DFT results

| Formula | Space group | Case | Functional | Result | experiment |
|---|---|---|---|---|---|
| Ga2Au2Sb(0001) slab | P6_3/mmc, No. 194 | - | r²SCAN | surface energy 0.50 J/m² | - |
| hafnium(IV) selenide | P-3m1, No. 164 | point defect H_i | the study of a defect (r²SCAN+rVV10, against HSE06's band edges) | ΔHf of the defect at EF = E_VBM + Eg/2 in its most favorable growth limit 1.46 eV | - |
| IrSc3Si3(101) slab | Pnma, No. 62 | - | r²SCAN | work function 3.62 eV | - |
| corundum-type titanium sesquioxide | R-3c, No. 167 | - | HSE | Heyd–Scuseria–Ernzerhof (HSE06) bulk modulus B 210 GPa; shear modulus (HSE06) 110 GPa; HSE06 Young's modulus 280 GPa | bulk modulus = 206 GPa (powder, synchrotron X-ray diffraction in a diamond anvil cell), shear modulus = 94.5 GPa |
| CdAg2SiSe3S | Cm, No. 8 | - | G0W0@r²SCAN, before the exciton | one-shot GW bandgap before subtracting the exciton binding energy 1.66 eV | - |
| Ge38BiSb7I8 | R3, No. 146 | - | HSEsol | net spin moment 0.00 Bohr magnetons per atom | - |
| Ba2PbAs2O8(11-26) slab | R-3m, No. 166 | - | r²SCAN | surface energy 0.61 J/m² | - |
| W54O | P-4m2 | no spin | r²SCAN | volume per atom 15.8 Å³/atom | - |
| GeVO4 | I41md | - | r²SCAN+U | density 5.43 g cm⁻³; energy above the lowest-energy combination of other phases -1 meV atom⁻¹ | - |
| Rh2PtCdO6 | Cmmm, No. 65 | neutral point defect v_O | r²SCAN | change in net magnetic moment per vacancy -1.63 μ_B | - |
| Nb3Ge2 | P4/mbm, No. 127 | - | r²SCAN | shear modulus G 97 GPa; Young's modulus 249 GPa | - |
| TaSc4N5(10-12) slab | P6_3/mmc, No. 194 | - | r²SCAN+rVV10 | work function 3.44 eV | - |